Simulation summary

DFT-PBE gives the Sn2Ni3Cu2(001) surface (space group C2/m) (4.8 Å film) an E_vac − EF of 4.3 eV.
DFT-PBE gives the (110) surface of rock-salt SnAs (space group Fm-3m) (6.1 Å film) an E_vac − EF of 4.6 eV.
When VO2 (P21/c) is measured, the work function is 4.81 eV. DFT-PBEsol gives the tetragonal rutile vanadium dioxide(100) surface (6.8 Å film) an E_vac − EF of 5.7 eV.
WC gives the FeB-type titanium monosilicide(001) surface (5.0 Å film) an E_vac − EF of 4.3 eV.
DFT-PBE predicts that the (110) surface of Mg2AgZn (space group Fm-3m) (7.0 Å film) has an E_vac − EF of 4.0 eV.
DFT-PBE predicts that the NiW3(111) surface (space group Pm-3m) (6.7 Å film) has an E_vac − EF of 5.0 eV.
DFT-PBEsol gives the hexagonal molybdenum phosphide(11-20) surface (8.0 Å film) an E_vac − EF of 4.6 eV.
PBE+D3(BJ) gives a 2D sheet of ordered W0.5Mo0.5Te2 (space group Pm) (1 layer) an E_vac − EF of 4.4 eV.
Measurements on TaS2 (P63/mmc) find a work function of 5.6 eV. DFT (LDA) predicts that a 2D sheet of 2H-tantalum disulfide (1 layer) has an E_vac − EF of 6.2 eV.
DFT-PBE predicts that a film with its surfaces parallel to the (001) planes of cadmium (Cd) (about 11 Å thick, with Ag for the outermost Cd) has an E_vac − EF of 3.9 eV.
r2SCAN+rVV10 predicts that a neutral tungsten-on-tellurium antisite (W_Te) in a sheet of WSeTe (under +1.2% of biaxial strain in its plane, 36-atom cell) (remark: doubtful) has an E_vac − EF of 4.6 eV.
DFT-PBEsol predicts that the V4ScN5(101) surface (space group P4/mmm) (5.6 Å film) (remark: doubtful: the cells may differ in a second way, such as a distortion that only some of them made, so their differences needn't come from the stated change) has an E_vac − EF of 3.1 eV.
DFT (LDA) gives a film with its surfaces parallel to the (110) planes of lead selenide (PbSe) (about 15 Å thick, with Sn for the outermost Pb) an E_vac − EF of 4.9 eV.
DFT-PBE gives the (10-10) surface of NiAs-type BiNi (space group P63/mmc) (14.2 Å film) an E_vac − EF of 4.2 eV.
DFT (LDA) gives a sheet of PdTa2S6 an E_vac − EF of 5.7 eV.
BLYP predicts that the Al5Cu3Ru2(110) surface (space group C2/m) (11.9 Å film) has an E_vac − EF of 3.9 eV.